First-principles data

formula & symmetry & system & method & remark & formation energy [eV/atom] & expt. \\
\hline
trigonal SiGe$_{5}$C$_{6}$ & P31m, no. 157 & - & PET-OMat-S (machine-learned potential) & - & 0.3 & - \\
InGa3Al2N6 & Cm & - & r2SCAN meta-GGA & doubtful: it includes the strain energy of another functional's geometry & -0.8 & - \\
calcite-type TiBO3 & R-3c & - & SevenNet-l3i5 (machine-learned potential) & - & -2.6 & - \\
copper aluminate spinel & - & - & DFT (PBEsol) & - & -2.3 & formation enthalpy -1823 kJ/mol (298 K) \\
monoclinic RuIr & C2/m, no. 12 & - & DFT (PBEsol) & - & 0.0 & - \\
monoclinic titanium tetrabromide & P2/c, no. 13 & - & vdW-DF-cx & - & -1.6 & TiBr4 (Pa-3): formation enthalpy -616.5 kJ/mol (powder, 298.15 K, calorimetry of the direct reaction of titanium with bromine) \\
rhombohedral Cs$_{2}$FI & R$\bar{3}$m, no. 166 & - & DFT (PBE) & - & -2.1 & - \\
monoclinic Zn$_{3}$Cd$_{3}$Se$_{3}$Te$_{2}$S & Cm, no. 8 & - & DFT (PBE) & doubtful: it includes the strain energy of another functional's geometry & -0.6 & - \\
monoclinic nickel thiophosphate & C2/m, no. 12 & two-dimensional (2D) nanosheet, layer count 1 & PBE+D3(BJ) & not the ground state & -0.3 & - \\
monoclinic InAg & Pm, no. 6 & - & DFT (PBEsol) & - & 0.0 & - \\
rhombohedral NbTaNa$_{2}$O$_{6}$ & R$\bar{3}$, no. 148 & - & PW91 & doubtful: it includes the strain energy of another functional's geometry & -2.6 & - \\
monoclinic GaAl$_{2}$InZn$_{2}$O$_{8}$ & Cm, no. 8 & - & r2SCAN meta-GGA & doubtful: it includes the strain energy of another functional's geometry & -2.3 & - \\
orthorhombic Pb$_{4}$Te$_{2}$SSe & Pmmm, no. 47 & - & r2SCAN meta-GGA & - & -0.5 & - \\
orthorhombic Ni$_{3}$Hf$_{2}$Si$_{4}$ & Cmce, no. 64 & - & DFT (PBEsol) & - & -0.8 & - \\
rhombohedral Zr$_{3}$CN & R$\bar{3}$, no. 148 & - & PET-OMat-S (machine-learned potential) & - & -1.1 & - \\
CrGe2S3 & Immm & - & DFT-LDA & - & -0.4 & - \\
orthorhombic MoWTe$_{4}$ & Pmn2$_{1}$, no. 31 & - & optB86b-vdW & doubtful: it includes the strain energy of another functional's geometry & -0.1 & - \\
Sn$_{2}$Zr$_{2}$S$_{4}$TeSe$_{3}$ & - & two-dimensional (2D) nanosheet & MACE-MPA-0 (machine-learned potential) & - & -0.8 & - \\
BiSbSe$_{3}$ & - & two-dimensional (2D) nanosheet & DFT (PBE) & - & -0.3 & - \\
monoclinic MoNbS$_{4}$ & Cm, no. 8 & - & r²SCAN+D3(BJ) & - & -1.2 & - \\
hexagonal Cs$_{2}$GeCS & P$\bar{6}$m2, no. 187 & - & DFT (PBEsol) & - & 0.3 & - \\
orthorhombic Sn$_{2}$Cs$_{2}$Cl$_{3}$Br$_{3}$ & Amm2, no. 38 & - & DFT-LDA & doubtful: it includes the strain energy of another functional's geometry & -1.5 & - \\
orthorhombic MoGeSi & Cmcm, no. 63 & - & r2SCAN meta-GGA & doubtful: it includes the strain energy of another functional's geometry & -0.3 & - \\
monoclinic PdPtSi$_{2}$ & Pm, no. 6 & - & DFT (PBEsol) & - & -0.7 & - \\